We ran DFT (r2SCAN) on FeGe (iron germanide) (Cmcm) and found that its B_0 is 105 GPa. In the lab, FeGe (cubic B20, P213) shows a bulk modulus of 130 GPa (295 K, high-pressure synchrotron powder diffraction).
When MnO5Sr2Y (P-421m) is calculated with r²SCAN+U (remark: the magnetic order is undecided), the site magnetic moment (max.) is 3.32 μB, the net magnetization is 0.37 T, the spin polarization ratio at the Fermi energy (absolute value) is 100 % and the energy of the lowest non-ferromagnetic order relative to the ferromagnetic state is -1 meV per magnetic atom.
We ran r²SCAN+rVV10 on Al3O6Sb (R-3) and found that its volume per atom is 11.2 Å3/atom.
When HoTi3Sn (I4/mmm) is calculated with DFT (r2SCAN), the density ρ is 5.89 g/cc, the energy relative to competing phases is 200 meV/atom and the N(E_F) is 0.99 per eV per atom.
When AgCuFeCrO4 (Pmm2) is calculated with r²SCAN+U, the volume per atom is 11.7 Å3/atom.
When MgScN (P4/nmm) is calculated with DFT (r2SCAN), the density ρ is 3.15 g/cc, the energy relative to competing phases is 133 meV/atom, the cohesive energy of the solid is 4.83 eV per atom and the N(E_F) is 0.15 per eV per atom.
We ran DFT (r2SCAN) on Fe10Ge2Y (I4/mmm) and found that its site magnetic moment (max.) is 2.87 μB, its net magnetization is 1.71 T, its spin polarization ratio at the Fermi energy (absolute value) is 35 % and its energy of the lowest non-ferromagnetic order relative to the ferromagnetic state is 40 meV per magnetic atom.
We ran G0W0@HSE06 on Ag2CF6MnO2 (P-1) (start: HSE06) and found that its E_g (G0W0/HSE06) is 6.23 eV, its smallest same-spin direct gap from G0W0 on top of HSE06 is 6.24 eV, its spin splitting of the conduction band edge (HSE06+G0W0) is 0.14 eV and its VBM spin splitting (G0W0, HSE06 starting point) is 0.00 eV.
We ran DFT (r2SCAN) on W2Si5 (I4/mmm) (no spin) and found that its theoretical energy band gap is 0.00 eV.
When SrHI (P4/nmm) is calculated with diffusion Monte Carlo on cohesion (with LDA's fixed nodes, against r²SCAN), the cohesive energy correction ΔE_coh from diffusion quantum Monte Carlo is 0.03 eV per atom.
When PtRhZn2 (P4/mmm) is calculated with DFT (r2SCAN), the relative mass loss Δm/m_0 for the first Zn removal step is 15.2 %.
When InRu2Sb5 (P4/mmm) is calculated with r²SCAN+rVV10 (remark: the magnetic order is undecided), the magnetization M is 0.00 Bohr magnetons per atom.
When AlMn3N (Pm-3m) is calculated with DFT (r2SCAN), the volume per atom is 12.2 Å3/atom.
When Au21C10Se10 (P1) (no spin) is calculated with r²SCAN+rVV10, the heat of formation is 0.04 eV per atom.
When CMoV (P4/nmm) is calculated with DFT (r2SCAN), the magnetization M is 0.00 Bohr magnetons per atom.
We ran DFT (r2SCAN) on Mg3N4Ta2 (P21/m) and found that its magnetization M is 0.00 Bohr magnetons per atom.
When LaMoO3 (Pnma) is calculated with hybrid DFT (HSE06), the theoretical minimum direct band gap is 2.58 eV.
When N2Rb (Immm) is calculated with DFT (r2SCAN), the volume per atom is 21.7 Å3/atom.
When BeP2N4 (Fd-3m) is calculated with hybrid DFT (HSE06), the magnetization M is 0.00 Bohr magnetons per atom.
We ran DFT (r2SCAN) on the FePd6Tm (331) surface (Fm-3m) and found that its surface energy γ is 1.70 J m-2.
We ran DFT (PBEsol) on CrN3Th2 (Immm) and found that its heat of formation is -1.49 eV per atom.
When ordered MnRh2Sn0.5Ge0.5 (P4/mmm) is calculated with DFT (r2SCAN), the B_0 is 196 GPa.
When Cu3MoO3 (P21/m) is calculated with DFT (r2SCAN), the magnetization M is 0.00 Bohr magnetons per atom.
When CrGa8Mo (Pm-3m) is calculated with DFT (r2SCAN), the B_0 is 94 GPa.
We ran r²SCAN+rVV10 on wurtzite indium arsenide (P63mc) and found that its density ρ is 5.60 g/cc and its cohesive energy of the solid is 3.21 eV per atom. Experiment gives InAs (F-43m) a density of 5.66 g/cm³ (300 K). Experiment gives InAs (zinc blende, F-43m) a cohesive energy of 549 kJ/mol.
When Fe3InO6 (P-3m1) is calculated with r²SCAN+rVV10, the shear modulus μ is 70 GPa and the modulus of elasticity in tension is 187 GPa.
When Sc10Ti13N27 (C2/m) is calculated with DFT (PBEsol), the heat of formation is -1.73 eV per atom.
When Mo2N5Y (C2) is calculated with r²SCAN+rVV10, the density ρ is 6.79 g/cc, the energy relative to competing phases is -81 meV/atom and the cohesive energy of the solid is 6.03 eV per atom.
When NbO4Os (Pca21) is calculated with DFT (r2SCAN), the density ρ is 8.63 g/cc and the cohesive energy of the solid is 6.31 eV per atom.
We ran DFT (r2SCAN) on Ca3ScAlSb4 (R3c) (no spin) and found that its density ρ is 4.25 g/cc and its cohesive energy of the solid is 3.66 eV per atom.
When the (213) facet of MnO (manganese(II) oxide) (I-4m2) is calculated with DFT (r2SCAN) (remark: may be polar), the surface energy γ is 1.23 J m-2.
When Cu2IrRe2RhS8 (I-42m) is calculated with hybrid DFT (HSE06), the theoretical minimum direct band gap is 1.26 eV, the theoretical band gap with SOC is 1.08 eV, the density ρ is 7.49 g/cc and the energy relative to competing phases is -18 meV/atom.